Crystal	Space group	Method	Result	lab value
CsCl-type HfPd	-	r2SCAN	heat of formation -0.60 eV/atom	HfPd (Cmcm): formation enthalpy -134.8 kJ/mol (high-temperature mixing calorimetry at 1400 K)
CaMgIrGe2	I-4m2	r2SCAN	occupation n_5d per Ir atom 8.3; barycentre of the filled part of the Ir 5d band referenced to the Fermi energy -2.58 eV; occupation n_4s per Ge atom 1.5; barycentre of the filled part of the Ge 4s band referenced to the Fermi energy -9.08 eV; occupation n_4p per Ge atom 3.5; barycentre of the filled part of the Ge 4p band referenced to the Fermi energy -3.12 eV	-